DFT results

BiNaS2 in No. 166, uniaxial strain ∥ [11-20]: +1%; PET-MAD-S 1.6 (machine-learned potential); energy relative to the unstrained structure 0.546 meV/atom; uniaxial tensile stress (negative in compression) 0.720 GPa
WZ InP; PBE; orientationally averaged effective hole mass (harmonic average) 0.126 m_e; G_Hill 30.82 GPa; polycrystalline Young's modulus (Hill) 78.83 GPa; second-order elastic constant C11 104.0 GPa; second-order elastic constant C12 42.23 GPa [measured: InP (F-43m): shear modulus = 34 GPa; InP (P63mc): hole mass = 0.25 m_e (nanostructure, in the basal plane, magneto-photoluminescence up to 29 T); InP (zincblende, F-43m): Young's modulus = 92 GPa (single crystal, 300 K, any direction within (111) plane, derived from measured elastic constants, ultrasound velocity)]
Ti2NTe in No. 25, lattice fixed to that of Hf2NTe; PBE; magnetic moment per atom 0.18 μ_B/atom
MoS2, sheet, +1% biaxial strain in its plane; PBEsol; energy relative to the unstrained structure 2.555 meV/atom; mean normal membrane stress (tension positive) 1.446 N/m
CuAl2Mo2 in No. 107; RPBE; average volume per atom 14.9 Å³/atom
GeSi3 in Pmc21, +4.5% shear strain between [001] and [100]; r2SCAN; calculated Eg (direct) 0.530 eV
SiO2 in No. 141; SevenNet-0 (machine-learned potential) (remark: without LO-TO splitting); highest phonon wavenumber at q = 0 (without LO–TO splitting) 882 cm-1 [measured: SiO2 (P42/mnm): highest zone-centre phonon = 966.2 cm⁻¹ (Raman)]
Mn2CoNiSb2 in R3m; PBE (remark: doubtful: it includes the strain energy of another functional's geometry); ΔEf -0.12 eV per atom
ordered In0.25Al0.75As in No. 10; r2SCAN+D3(BJ); density of states N(E) averaged over approximately EF ± 0.2 eV 0.220 states/eV per atom
ordered Mg0.5Zn0.5 in No. 221; PBEsol; average volume per atom 16.9 Å³/atom
SnSi5Ge6 in No. 5, under biaxial strain of +1% in the (010) plane; PBE; average volume per atom 23.6 Å³/atom
ordered W0.5Mo0.5O3 in No. 26; rVV10; softest optical mode frequency at q = 0 (negative if unstable) 42.65 cm-1
ordered Ga0.5Al0.5Sb0.75P0.25 in No. 156, under biaxial strain of -3% in the (0001) plane; PBEsol; energy relative to the unstrained structure 20.74 meV/atom; mean in-plane stress (negative in compression) -4.335 GPa
Zr3S5Se in P3m1; PBE+D3(BJ); electron effective mass 0.56 m_e
AlAuNCl in No. 160; PBE+D3(BJ) (remark: doubtful); average volume per atom 19.2 Å³/atom
Li6SbBi in No. 166, +1% biaxial (0001) strain at constant perpendicular cell length; PBE; orientationally averaged effective hole mass (harmonic average) 0.206 m_e; energy relative to the unstrained structure 1.034 meV/atom; mean in-plane stress (negative in compression) 0.869 GPa
BiAgO2 in No. 26, under biaxial strain of +2% in the (001) plane; HSE06@PBE; calculated Eg (direct) 1.770 eV
AlGa3O6 in Cm; LDA; average volume per atom 10.1 Å³/atom
ordered Hf0.25Zr0.25Ti0.5O2 in No. 47, under biaxial strain of -2% in the (001) plane; HSEsol; calculated Eg (direct) 3.411 eV
GaTlPAs in No. 25, +1.5% biaxial (001) strain at constant perpendicular cell length; MACE-MPA-0 (machine-learned potential); softest optical mode frequency at q = 0 (negative if unstable) 49.92 cm-1
AlCuTi2 in No. 156; SevenNet-0 (machine-learned potential); average volume per atom 15.8 Å³/atom
Co4MoZr in No. 216; PBEsol; density of states N(E) averaged over approximately EF ± 0.2 eV 1.668 states/eV per atom
AgCu3O2 in Cmce, +2% biaxial strain in the (001) plane, other dimensions held; LDA (remark: doubtful); mean in-plane stress (negative in compression) 4.457 GPa
ordered MoS0.25Se1.25Te0.5 in No. 6, uniaxial strain ∥ [010]: -0.75%; LDA (remark: doubtful); electron effective mass 0.54 m_e